DFT results

Task: estimate the PET-OMat-S+D3(BJ) (machine-learned potential) result for willemite-II Si3N4 (I-43d).
Answer: V/N 9.6 Å³/atom
Experimentally, Si3N4 (P63/m) has a volume of 10.39 Å³/atom (150 K, diffraction).

Q: What does DFT-PBEsol give for a w-boron nitride(101̄0) slab (thickness t = 11.0 Å)?
A: The EA is 2.71 eV.
Experiment gives BN (cubic, F-43m) an electron affinity of -0.3 eV.